DFT-r2SCAN gives wurtzite BP (biaxially strained by -3% in the (0001) plane) a lattice parameter a of 3.092 Å, a unit-cell edge length c of 5.306 Å, a volumetric mass density of 3.159 g/cm3, a ⟨dNN⟩ of 1.912 Å, a shortest center-to-vertex distance in the B coordination polyhedron of 1.912 Å and a longest B–neighbour distance in the first coordination sphere of 1.969 Å. Experimentally, unstrained BP (sphalerite, F-43m) has a density of 2.89 g/cm³ (300 K, pycnometry). DFT-r2SCAN predicts that AlHgIrTi (space group F4̄3m, No. 216) has a volumetric mass density of 12.08 g/cm3, a ⟨dNN⟩ of 2.754 Å, a lattice parameter a of 6.359 Å and an average distance from the Hg site to its 8 nearest neighbors of 2.754 Å. DFT-HSE06 predicts that B2 PdCu (space group Pm-3m) (-1.5% biaxial strain in the (111) plane, other dimensions held) has a density of states within about 0.2 eV of the Fermi energy of 0.220 states/eV per atom, an average band velocity magnitude at EF of 8.874 10⁵ m/s, a strain energy of 7.394 meV/atom and a mean biaxial stress (tension positive) of -6.061 GPa. AM05 gives HgPbS₂ (space group P4̄m2, No. 115) a CBM effective mass of 0.28 m_e. DFT-PBEsol predicts that Hf₂O₈SiSn (space group Cmmm, No. 65) (remark: without LO-TO splitting) has a maximum zone-center phonon frequency (no LO-TO splitting) of 802 1/cm. DFT-PBEsol predicts that chalcopyrite CuInSe2 (space group I-42d) (+1.6% biaxial strain in the (110) plane) (remark: without LO-TO splitting) has a maximum zone-center phonon frequency (no LO-TO splitting) of 205 1/cm. As measured, unstrained CuInSe2 (I-42d) has a highest zone-centre phonon of 212 cm⁻¹ (unpolarised far-infrared reflectivity). DFT (LDA) predicts that PtS₃SeTi (space group P3m1, No. 156) has a ΔEf of -0.93 eV/atom. MVS gives AgLaMgP₂ (space group P3m1, No. 156) a theoretical smallest direct gap of 1.857 eV.